crystal	symmetry	system	lab value	functional	remark	result
CsCu2I3	Cmcm	-	-	PBE0+D4	-	theoretical maximum gap around the Fermi energy 4.134 eV; theoretical E_LUMO − E_HOMO 4.134 eV
Al2PAs	P3m1	Se substituting for P, under +1.2% of biaxial strain in the (0001) plane, 1 in 9	-	PBEsol+D3(BJ)	-	theoretical maximum gap around the Fermi energy 1.522 eV; theoretical E_LUMO − E_HOMO 0.000 eV
monoclinic Ga2Al4PAs5	No. 8	neutral Al vacancy (V_Al) (site 4 of 4), 36-atom supercell	-	PBE+D4	-	theoretical maximum gap around the Fermi energy 1.040 eV; theoretical E_LUMO − E_HOMO 0.000 eV
tetragonal K4PtNiH4	No. 123	neutral K vacancy (V_K) (5-fold site), 30-atom supercell	-	DFT-PBE	-	theoretical maximum gap around the Fermi energy 0.276 eV; theoretical E_LUMO − E_HOMO 0.000 eV
β-trisilicon tetranitride	No. 176	-	Si3N4 (amorphous): band gap 5.0 eV (298 K)	TPSS	-	theoretical maximum gap around the Fermi energy 4.589 eV; theoretical E_LUMO − E_HOMO 4.589 eV
MgZn2O3	R3	neutral Mg vacancy (site 1 of 2), 24-atom cell	MgZn2O3 (alloy, P63mc): band gap 3.99 eV (film, optical transmission)	r²SCAN+D3(BJ)	-	theoretical maximum gap around the Fermi energy 1.979 eV; theoretical E_LUMO − E_HOMO 0.000 eV
InAl2P2As	P3m1	-	-	r²SCANh	-	theoretical maximum gap around the Fermi energy 2.183 eV; theoretical E_LUMO − E_HOMO 2.183 eV
trigonal In2AlP3	No. 156	substitutional Hg impurity at the In site (Hg_In) (site 2 of 2), 12.5% Hg substitution	-	PBE0	doubtful	theoretical maximum gap around the Fermi energy 1.604 eV; net μ_spin per cell 0.000 μB; highest spin moment of any atom 0.000 μB
ordered Sb2S1.5Te1.5	-	substitutional Br impurity at the Te site (Br_Te) (site 1 of 3) in a sheet, 1/6 substitution	-	RPBE	-	theoretical maximum gap around the Fermi energy 0.766 eV; theoretical E_LUMO − E_HOMO 0.000 eV
moly disulfide (MoS2)	-	sheet	-	LAK	-	theoretical maximum gap around the Fermi energy 1.973 eV; theoretical E_LUMO − E_HOMO 1.973 eV
thortveitite-type magnesium diarsenate	-	substitutional Si impurity at the As site (Si_As), 1/6 substitution	-	HSE06+D3(BJ)-ATM	-	theoretical maximum gap around the Fermi energy 3.373 eV; theoretical E_LUMO − E_HOMO 1.727 eV; net μ_spin per cell 1 μB; highest spin moment of any atom 0.384 μB
cubic trigermanium tetranitride (Ge3N4)	No. 220	-	-	DFT-PBE	-	theoretical maximum gap around the Fermi energy 1.787 eV; theoretical E_LUMO − E_HOMO 1.787 eV
orthorhombic ordered Zn0.5Hg0.5Se0.5Te0.5	No. 25	neutral Se vacancy (V_Se), biaxial ε_∥ = +0.5% on (100) ≡ {100}_tet, 32 atoms/cell	-	vdW-DF-cx	-	theoretical maximum gap around the Fermi energy 0.660 eV; theoretical E_LUMO − E_HOMO 0.660 eV
rhombohedral magnesium indium selenide (MgIn2Se4)	No. 166	-	-	PBE0@PBE	-	theoretical maximum gap around the Fermi energy 1.867 eV; theoretical E_LUMO − E_HOMO 1.867 eV
SiO2	P6322	-	SiO2 (phase not stated): band gap 9.0 eV (300 K)	HSE06@PBE	-	theoretical maximum gap around the Fermi energy 7.288 eV; theoretical E_LUMO − E_HOMO 7.288 eV
orthorhombic aluminium tetraoxycarbide (Al4CO4)	No. 36	-	-	LAK	-	theoretical maximum gap around the Fermi energy 4.446 eV; theoretical E_LUMO − E_HOMO 4.446 eV